SrAl2C2 [No. 164] (+1.6% equibiaxial strain in (0001)) was studied in DFT-LDA, where its computed min. direct gap equals 1.341 eV.

Within vdW-DF, delafossite CuAlO2 [R-3m] (+1% biaxial strain in the (10-10) plane) is found to have a computed min. direct gap of 2.851 eV.

KTlSeS [No. 46] (+2.25% [010] uniaxial strain, lateral dimensions fixed) was studied in HISS+SOC, where its computed min. direct gap equals 2.386 eV.

Within DD-RSH-CAM, titanium orthosilicate [No. 119] is found to have a computed min. direct gap of 5.476 eV.

Rb3CdH5 [No. 140] (+0.8% equibiaxial strain in (001)) was studied in SCAN+rVV10, where its computed min. direct gap equals 3.600 eV.

Within GW (G0W0@r2SCAN), chalcopyrite zinc tin nitride (at 2.5 GPa) is found to have a computed min. direct gap of 1.007 eV.

In6AlAs7 [No. 160] (lattice fixed to that of In6AlP7) was studied in B3LYP+SOC, where its computed min. direct gap equals 1.249 eV.

Within HISS, CuAlGaS3Br [No. 8] ([001], [010] shear strain component = +1.5%) is found to have a computed min. direct gap of 3.071 eV.

SiP [R-3m] (-2% biaxial strain in the (0001) plane) was studied in HSE06+D3(BJ), where its computed min. direct gap equals 2.908 eV. Experiment gives unstrained SiP (Cmc21) a band gap of 1.71 eV.

B-type Sc2O3 [C2/m] (+1.5% uniaxial strain along [001]) was studied in r2SCAN+rVV10, where its computed min. direct gap equals 4.260 eV. Experiment gives unstrained Sc2O3 (Ia-3) a band gap of 6.3 eV.

magnesium metastannate [No. 11] was studied in SOGGA11-X, where its computed min. direct gap equals 5.343 eV.

Na2SiGeH6 [Pm] was studied in HSE06 hybrid DFT, where its computed min. direct gap equals 3.219 eV.